C₅H₁₂N₂S (P2₁/c, no. 14), P = 2 GPa by DFT (LDA) → V/N 7.2 A^3/atom [expt.: C5H12N2S (P21/c) at ambient pressure: volume = 9.82 Å³/atom (293 K, diffraction)]
Mn3Cu2Cd3 (Immm) by DFT-r2SCAN → magnetic moment 1.52 μB per atom
TiPt₇ (I4/mmm, no. 139), +0.5% (001) biaxial strain by DFT-r2SCAN → average DOS within approximately ±0.2 eV of the Fermi level 0.881 states/eV per atom, strain energy per atom 0.656 meV/atom, average in-plane stress (tensile positive) 1.544 GPa
Ge₂ZnO₃ (P2₁/m, no. 11), cell parameters taken from Sn₂ZnO₃ by LAK → hole effective mass m_h* harmonically averaged over directions 2.656 m₀
PtCuPTe₂ (Cmc2₁, no. 36), +2% (100) biaxial strain by DFT-HSE06 → average DOS within approximately ±0.2 eV of the Fermi level 0.156 states/eV per atom
MgCd2ZnS4 (P-42m) by GAM → Debye temperature from elastic constants 278.4 K
Co2Ni3Pt3Al4 (Pm), at 15 GPa by DFT-r2SCAN → cell parameter a 5.322 Å, cell length b 2.751 Å, cell length c 10.10 Å, D_calc 11.40 g/cc, ⟨d_NN⟩ 2.423 Å, shortest Pt–neighbor distance in the first coordination shell 2.485 Å
C2Cl4N3P (Cmcm) by HSE06+D3 → largest Cl–ligand distance in the first coordination shell 1.962 Å
NbCu₂Co (P4/mmm, no. 123) by SCAN+rVV10 → average DOS within approximately ±0.2 eV of the Fermi level 1.049 states/eV per atom, average v_F 3.185 10⁵ m/s
In₃GaP₄ (Amm2, no. 38) by DFT-r2SCAN (remark: without LO-TO splitting) → highest-frequency Γ mode without LO–TO splitting 345 cm-1
MgCu2O3 (Pmmn) by DFT (LDA) → calculated band gap 0.00 eV [expt.: band gap = 1.0 eV]
Sc₄HfNi₅ (P4/mmm, no. 123) by DFT-HSE06 → calculated band gap 0.00 eV
BeMg₃S₄ (I4̄2m, no. 121) by PET-OMAD-S (machine-learned potential) → ΔH_f -1.31 eV atom⁻¹
Ag₆SeO₆ (R3̄, no. 148), -2% (112̄0) biaxial strain by DFT-HSE06 → calculated band gap 0.93 eV
La₃Ru₂Ge₃ (C2/m, no. 12), -2% (010) biaxial strain by DFT-HSE06 → calculated band gap 0.00 eV
GaAl₃SbPAs₂ (Imm2, no. 44), Imm2 configuration, 50% heteroatomic pairs by DFT-HSE06 → ΔH_f -0.48 eV atom⁻¹
Fe₁₃Co₂ (C2/m, no. 12) by DFT-r2SCAN → magnetic moment 2.52 μB per atom
RaSrSTe (R3m, no. 160) by r2SCAN+rVV10 → hole effective mass m_h* harmonically averaged over directions 0.517 m₀
ZrIr₂Co (P4/mmm, no. 123) by DFT (LDA) (remark: doubtful: it includes the strain energy of another functional's geometry) → ΔH_f -0.56 eV atom⁻¹
NbW₂MoTe₈ (P3m1, no. 156) by optB86b-vdW → ΔH_f -0.19 eV atom⁻¹
Cd₄SnS₄Te (R3m, no. 160) by MACE-MPA-0 (machine-learned potential) → single-crystal elastic constant C44 25.37 GPa, Poisson's ratio ν_H in the Hill approximation 0.342, v_L (polycrystal) 3.798 km s⁻¹, polycrystalline transverse sound velocity 1.860 km s⁻¹, Debye temperature from elastic constants 218.6 K
MnCo₂Ni (I4̄m2, no. 119) by PBEsol+DMFT → highest long-lived on-site d-electron moment in the paramagnetic (PM) phase 3.117 Bohr magnetons, max. instantaneous d moment 3.402 Bohr magnetons
Mo₄IrRhCu₂ (P4/mmm, no. 123), -1.5% (001) biaxial strain by DFT-r2SCAN → average DOS within approximately ±0.2 eV of the Fermi level 0.990 states/eV per atom, strain energy per atom 7.514 meV/atom, average in-plane stress (tensile positive) -6.177 GPa
YIn2As3 (I4/mmm) by SevenNet-l3i5 (machine-learned potential) → single-crystal elastic constant C44 9.92 GPa, Poisson's ratio ν_H in the Hill approximation 0.352, v_L (polycrystal) 3.718 km s⁻¹, polycrystalline transverse sound velocity 1.778 km s⁻¹, Debye temperature from elastic constants 205.3 K
FeIr₂Zn (P4/mmm, no. 123) by TPSS → average DOS within approximately ±0.4 eV of the Fermi level 0.811 states/eV per atom, maximum local spin moment 2.332 Bohr magnetons
CuAlF6 (R-3) by SevenNet-l3i5 (machine-learned potential) → V/N 11.5 A^3/atom
C₃₀H₁₆N₉ (P1̄, no. 2), P = 1 GPa by DFT (LDA) → magnetic moment 0.00 μB per atom
Cr₄CoNiB₄ (Pmmm, no. 47), +2% (100) biaxial strain by MACE-MPA-0 (machine-learned potential) → strain energy per atom 9.532 meV/atom, average in-plane stress (tensile positive) 8.368 GPa
Ba2NiCu3Si2 (P3m1) by DFT-HSE06 → calculated band gap 0.00 eV
ZrPtNi₃Pd (Cm, no. 8), Cm configuration, 33% heteroatomic pairs by DFT-r2SCAN → V/N 13.6 A^3/atom
Zr₃Ru₂Pt (P4/mmm, no. 123), +3% (001) biaxial strain by r2SCAN-L (remark: doubtful) → strain energy per atom 17.89 meV/atom
BTe₃O₃F₁₅ (P6₃/m, no. 176), -3% (0001) biaxial strain by GW (G0W0 from r2SCAN) → calculated smallest valence-to-conduction band gap at the same k-point 9.095 eV